Calculated properties

| crystal | symmetry | system | functional | result | lab value |
|---|---|---|---|---|---|
| InAlTe3 | P6_3/mmc, no. 194 | - | PBE | lattice constant a 4.598 Å; lattice constant c 17.62 Å; density 5.399 g/cm³; mean distance to the nearest neighbour 2.814 Å; shortest distance from Al to its first shell of neighbours 2.655 Å; longest distance from Al to its first shell of neighbours 2.838 Å | - |
| ordered Si0.5Ge0.5 | Imm2, no. 44 | - | PBE | lattice constant a 3.967 Å; lattice constant b 3.973 Å; lattice constant c 16.82 Å; density 3.785 g/cm³; mean distance to the nearest neighbour 2.415 Å; shortest distance from Si to another atom 2.389 Å | - |
| RbK5Mn2O7 | Pc | - | PBE+U | lattice constant a 6.643 Å; lattice constant b 9.344 Å; lattice constant c 11.10 Å; β of the conventional cell 121.8 ° | - |
| MoVN2 | P4/mmm, no. 123 | 2.5 GPa | PBEsol | lattice constant a 2.966 Å; lattice constant c 4.175 Å; density 7.907 g/cm³; mean distance to the nearest neighbour 2.088 Å; mean distance from the Mo site to its 6 nearest neighbours 2.094 Å | - |
| GaAl5As6 | Pmm2, no. 25 | - | PBEsol | lattice constant a 4.017 Å; lattice constant b 12.06 Å; lattice constant c 5.671 Å; density 3.955 g/cm³; mean distance to the nearest neighbour 2.458 Å; shortest distance from As to its first shell of neighbours 2.456 Å | - |
| MnP-type iron monoarsenide | Pnma, no. 62 | (001)-plane biaxial strain: +0.8% | PBEsol | lattice constant a 5.426 Å; lattice constant b 3.245 Å; lattice constant c 5.923 Å; density 8.330 g/cm³; mean distance to the nearest neighbour 2.309 Å; shortest distance from As to its first shell of neighbours 2.309 Å | FeAs (Pnma): a = 5.439, b = 3.373, c = 6.028 Å (diffraction, on the paper's own axes); unstrained FeAs (Pnma): density 7.83 g/cm³ (298 K) |
| AlBN2 | P3m1, no. 156 | - | PBEsol | lattice constant a 2.851 Å; lattice constant c 4.665 Å; density 3.327 g/cm³; mean distance to the nearest neighbour 1.641 Å; shortest distance from Al to its first shell of neighbours 1.800 Å; longest distance from Al to its first shell of neighbours 1.891 Å | - |
| In5AlAs4P2 | Pmm2, no. 25 | - | r2SCAN | lattice constant a 4.208 Å; lattice constant b 12.68 Å; lattice constant c 5.959 Å; density 5.029 g/cm³; mean distance to the nearest neighbour 2.536 Å | - |
| MoVS3Se | P3m1, no. 156 | - | PBE+D3(BJ) | lattice constant a 3.182 Å; lattice constant c 11.93 Å; density 5.113 g/cm³; mean distance to the nearest neighbour 2.395 Å | - |
| ordered W0.75Mo0.25O3 | Pmm2, no. 25 | (100)-plane biaxial strain: +1.5% | PBEsol | lattice constant a 5.255 Å; lattice constant b 10.80 Å; lattice constant c 3.996 Å; density 6.144 g/cm³; mean distance to the nearest neighbour 1.827 Å; shortest distance from O to its first shell of neighbours 1.716 Å | - |
| MoReS4 | - | sheet | PBEsol | lattice constant a 3.081 Å; lattice constant b 5.457 Å; mean distance to the nearest neighbour 2.378 Å; height between the outermost atoms 3.293 Å | - |
| Y3Pt2Ga9 | Immm, no. 71 | (100)-plane biaxial strain: +0.5% | PBE | lattice constant a 4.201 Å; lattice constant b 10.15 Å; lattice constant c 12.40 Å; density 8.070 g/cm³; mean distance to the nearest neighbour 2.703 Å; shortest distance from Pt to its first shell of neighbours 2.567 Å | - |
| Hg2Zn3S2Se3 | R3m, no. 160 | - | PBEsol | lattice constant a 4.036 Å; lattice constant c 50.16 Å; density 6.326 g/cm³; mean distance to the nearest neighbour 2.434 Å | - |
| common salt | - | +3% uniaxial deformation along [111] | PBEsol | lattice constant a 5.619 Å; density 2.190 g/cm³; mean distance to the nearest neighbour 2.810 Å; shortest distance from Cl to its first shell of neighbours 2.810 Å; longest distance from Cl to its first shell of neighbours 2.810 Å; mean transverse strain -0.865 % | unstrained NaCl (Fm-3m): a = 5.64 Å (298 K), density 2.16 g/cm³ (300 K) |
| HgTe | P63/mmc | - | LDA | lattice constant a 4.836 Å; lattice constant c 6.435 Å; density 8.363 g/cm³; mean distance to the nearest neighbour 2.792 Å | HgTe (zincblende, F-43m): density 8.21 g/cm³ |
| tellurium | C2/m, no. 12 | - | PBE | lattice constant a 7.660 Å; lattice constant b 4.404 Å; lattice constant c 5.863 Å; density 6.428 g/cm³; mean distance to the nearest neighbour 3.097 Å; β of the conventional cell 90.38 ° | Te (γ-Se type, P3121): density 6237 kg/m³ |
| CoNiSi4 | P4/mmm | -1.5% biaxial strain in the (001) plane | PBEsol | lattice constant a 3.719 Å; lattice constant c 5.422 Å; density 5.093 g/cm³; mean distance to the nearest neighbour 2.291 Å; shortest distance from Ni to its first shell of neighbours 2.315 Å; longest distance from Ni to its first shell of neighbours 2.315 Å | - |
| Hf2SSeTe2 | P3m1, no. 156 | - | PBE+D3(BJ) | lattice constant a 3.760 Å; lattice constant c 25.21 Å; density 7.779 g/cm³; mean distance to the nearest neighbour 2.707 Å | - |
| zabuyelite (dilithium carbonate) | - | (100)-plane biaxial strain: -0.75% | PBE | lattice constant a 8.393 Å; lattice constant b 4.978 Å; lattice constant c 6.272 Å; density 2.046 g/cm³; mean distance to the nearest neighbour 1.497 Å; shortest distance from Li to its first shell of neighbours 1.901 Å | Li2CO3 (C2/c): a = 8.361, b = 4.977, c = 6.196 Å (298 K, neutron powder diffraction, on the paper's own axes); unstrained Li2CO3 (C2/c): density 2.11 g/cm³ (273 K) |
| Fe2CoNiB4 | Pm, no. 6 | (010)-plane biaxial strain: +2% | PBEsol | lattice constant a 4.017 Å; lattice constant b 2.928 Å; lattice constant c 5.309 Å; density 7.248 g/cm³; mean distance to the nearest neighbour 1.947 Å; shortest distance from Co to its first shell of neighbours 2.100 Å | - |
| LaNiRhGe2 | P4/nmm, no. 129 | - | PBE | lattice constant a 4.239 Å; lattice constant c 9.986 Å | - |
| Co3Al2GeO8 | Imm2, no. 44 | -2.25% uniaxial deformation along [100] | PBEsol | lattice constant a 5.440 Å; lattice constant b 5.813 Å; lattice constant c 8.389 Å; density 5.401 g/cm³; mean distance to the nearest neighbour 1.864 Å; shortest distance from Ge to its first shell of neighbours 1.822 Å | - |
| InCuO | C2/m | - | PBE | lattice constant a 6.593 Å; lattice constant b 6.446 Å; lattice constant c 10.44 Å; density 5.926 g/cm³; mean distance to the nearest neighbour 1.996 Å; β of the conventional cell 100.8 ° | - |
| FePtNi6 | P4/mmm | - | PBEsol | lattice constant a 3.549 Å; lattice constant c 7.073 Å; density 11.24 g/cm³; mean distance to the nearest neighbour 2.466 Å | - |